Computed values

Sr₂FeNiO₆ (P4/mmm) by rSCAN (remark: doubtful) => net spin moment 0.44 μ_B/atom; vs measured: SrFe0.5Ni0.5O3 (alloy, Pm-3m): saturation moment per atom 0.36 μB (5 K, SQUID magnetometry)
CdHfSi₂O₇ (C2) by revPBE => volume per atom 12.7 Å^3/atom
Ca₄PtO₆ (R-3c) by r2SCAN meta-GGA (remark: doubtful: it includes the strain energy of another functional's geometry) => ΔE_f -2.60 eV atom⁻¹
W₃MoSe₇Te (Cm), [001]–[010] shear strain: +1.12% by rVV10 => avg. NN distance r_NN 2.585 Å, shortest bond length from Se to its first coordination sphere 2.562 Å, maximum first-shell Se–neighbour separation r_max 2.586 Å
ordered In₀.₅Al₀.₅P (R3m), lattice parameters set to GaAlP₂ values by DFT (PBEsol) => electron band mass 0.33 m0
Ga3AlN2P2 (Cm), -1.6% uniaxial strain along [010] by r2SCAN meta-GGA => volume per atom 15.2 Å^3/atom
Ba₂PbTiO₆ (Pmm2), uniaxial [100] strain of -2.4% by PET-OMAD-S (machine-learned potential) => volume per atom 14.3 Å^3/atom
CoNiSn4 (P4/mmm) by r2SCAN+rVV10 (remark: doubtful: it includes the strain energy of another functional's geometry) => ΔE_f -0.12 eV atom⁻¹
monoclinic ZrO2 (P21/c), -2.25% biaxial strain in the (010) plane by HSE06@PBE => calculated band gap E_g 5.74 eV; vs measured: unstrained ZrO2 (P21/c): band gap 5.5 eV
GdPt2Si2 (I4/mmm) by MACE-MPA-0 (machine-learned potential) => volume per atom 17.5 Å^3/atom; vs measured: GdPt2Si2 (P4/nmm): volume 17.17 Å³/atom (diffraction)
germanium(II) sulfide (GeS), 2D sheet, strained -1.2% along both in-plane axes by PBE0@PBE => ionization energy 5.88 eV
Pb₂ZrSnO₆ (I4mm) by DFT (PBEsol) => directionally averaged hole effective mass (harmonic mean) 0.658 m0